Se2Sn (space group P4_2/nmc) / DD-r2SCANH with spin-orbit coupling / excess of the least direct gap over the band gap by DD-r2SCANH 0.00 eV
CaCdMg (space group Pnma) / r2SCAN, for the best-conducting or the mean polarisation / energy of the lowest plasmon for the best-conducting or the mean polarisation 8.93 eV
Ag3K3Sb2 (space group R-3m) / hybrid DFT (HSE06) / computed least direct gap 1.74 eV
perovskite CaH3Pd / r2SCAN with the coupling to phonons / Sommerfeld coefficient γ in r2SCAN 1.91 mJ/(mol K²)
BNH (space group P3m1) / r2SCAN+D4 / energy of formation -0.88 eV/atom
K2Zn (space group Pnma) / r2SCAN+rVV10 / density 1.54 g/cm³ / energy above competing phases 154 meV/atom / cohesive energy 1.06 eV/atom / states at Fermi level 0.59 per eV per atom
TbPd2P2 (space group I4/mmm) / DFT (r2SCAN) (remark: 4f moments left out) / net moment 0.00 μB/atom; vs expt.: saturation moment per atom = 1.8 μB (single crystal, in a saturating field, 2 K, extraction magnetometry)
Pb2CuIn3Se7 (space group Cm) / DFT (r2SCAN) / energy of formation -0.59 eV/atom
I6Li3Lu (space group C2/m) / r2SCAN+rVV10 / volume 32.2 Å³/atom
Ca4Ni3C5 (space group C2/m) / r2SCAN+rVV10 / spin polarisation of the current, negative for the minority spin 0.0 % / root-mean-square Fermi velocity 2.73 10⁵ m/s / lowest plasma frequency of any direction 0.98 eV / resistivity times mean free path 54.6 10⁻¹⁶ Ω m² / resistivity times mean free path, along the best axis 37.3 10⁻¹⁶ Ω m² / resistivity times mean free path, along the worst axis 154.5 10⁻¹⁶ Ω m²
Os3ScTi2 (space group P4/mmm) / DFT (r2SCAN) / volume 15.2 Å³/atom
Na2Se2Zn (space group Cmc2_1) / r2SCAN+rVV10 / cooling rate of a hot electron by polar phonons 1.461 eV/ps / time between a hot electron's emissions of polar phonons 12.6 fs / mass of a hot electron 0.217 mₑ / cooling rate of a hot hole by polar phonons 4.303 eV/ps / time between a hot hole's emissions of polar phonons 4.3 fs / mass of a hot hole 1.398 mₑ
Li2SnSiS4 (space group I-42m) / hybrid DFT (HSE06) / computed band gap 2.53 eV
CeLaSi4 (space group P6/mmm) / DFT-PBE / volume 20.7 Å³/atom
Zr2InN (space group P63/mmc) / DFT-PBEsol / resistivity at 300 K of a square wire 8 nm wide 43.8 μΩ cm
InRbTe2 (space group I4/mcm) / derived from perturbation theory for the dielectric response (r2SCAN) / largest principal refractive index 2.82 / mean Born charge of In 2.68 e